First-principles data

| Compound | Space group | Case | experimental value | Functional | Remark | Result |
|---|---|---|---|---|---|---|
| TiCu | P4/nmm | -1.5% biaxial strain in the (001) plane | - | r2SCAN meta-GGA | - | near-Fermi-level density of states (DOS, window half-width ≈ 0.2 eV) 0.548 states/eV per atom; ⟨vF⟩ 4.192 10⁵ m/s |
| Ir2Co3Ni intermetallic | C2/m, #12 | +2.4% strain along [001], no Poisson relaxation | - | SevenNet-0 (machine-learned potential) | - | E_strain 6.916 meV/atom; σ (uniaxial, tension positive) 7.357 GPa |
| In5AlSbPAs4 | Pm, #6 | - | - | SCAN | doubtful: it includes the strain energy of another functional's geometry | E_form -0.31 eV/atom |
| Sc2InGaO6 (scandium indium gallium oxide) | R32, #155 | R32 atomic arrangement with 0% mixed pairs | - | DFT (PBE) | - | total-energy difference E − E(ordered R3) 0.534 meV/atom |
| PtNiSi (platinum nickel silicide) | F-43m, #216 | - | - | DFT-LDA | - | near-Fermi-level density of states (DOS, window half-width ≈ 0.2 eV) 0.576 states/eV per atom; ⟨vF⟩ 6.971 10⁵ m/s |
| MgZnSiO4 | Imma | - | - | MACE-MPA-0 (machine-learned potential) | - | compression modulus 161 GPa |
| Pb2HfSnO6 | Pmm2 | - | - | MACE-MPA-0 (machine-learned potential) | - | mean atomic volume 14.4 Å³/atom |
| Be4TeO7 | F-43m | -1% biaxial strain in the (111) plane | - | HSE06@PBE | - | calculated minimum direct energy gap 3.403 eV |
| LiInIr4O8 | F-43m | -1% biaxial strain in the (001) plane | - | DFT (PBE) | - | mean atomic volume 12.5 Å³/atom |
| Ba2SrSn3O9 (barium strontium tin oxide) | P4/mmm, #123 | - | - | r2SCAN meta-GGA | doubtful: it includes the strain energy of another functional's geometry | E_form -2.46 eV/atom |
| antiperovskite Sc3InN | Pm-3m, #221 | - | - | DFT (PBE) | - | near-Fermi-level density of states (DOS, window half-width ≈ 0.2 eV) 0.492 states/eV per atom; directionally averaged bare plasma frequency 2.870 eV; directionally averaged resistivity–mean free path product 20.27 10⁻¹⁶ Ω m² |
| Na2Y2Mn3O10 (sodium yttrium manganese oxide) | I4/mmm, #139 | - | - | PBE+U | - | E_form -2.42 eV/atom |
| HfSiC2 | P-4m2, #115 | - | - | r2SCAN+rVV10 | - | Voigt–Reuss–Hill shear modulus 47.45 GPa; VRH Young's modulus 130.9 GPa; elastic constant C11 338.6 GPa; elastic constant C12 63.26 GPa; elastic constant C13 131.5 GPa; elastic constant C33 301.8 GPa |
| Cr2V4O13 (chromium vanadium oxide) | Fmmm, #69 | - | Cr2V4O13 (P21/c): volume = 14.33 Å³/atom (298 K, diffraction) | PBE+U | - | mean atomic volume 11.9 Å³/atom |
| rock-salt YTe | Fm-3m | - | - | LAK | - | near-Fermi-level density of states (DOS, window half-width ≈ 0.2 eV) 0.587 states/eV per atom; ⟨vF⟩ 7.912 10⁵ m/s |
| CdCrAlO4 (cadmium chromium aluminum oxide) | Imma, #74 | - | - | PBE+U | - | calculated lowest unoccupied minus highest occupied band energy on the Brillouin-zone sampling grid (can exceed the band gap, 0 if smaller than 0.1 eV) 2.48 eV |